Eu3Ag2 (P4/mbm): theory against experiment

Volume
- calculated, r²SCAN: 30.72 Å³/atom
- experiment: 32.32 Å³/atom (diffraction)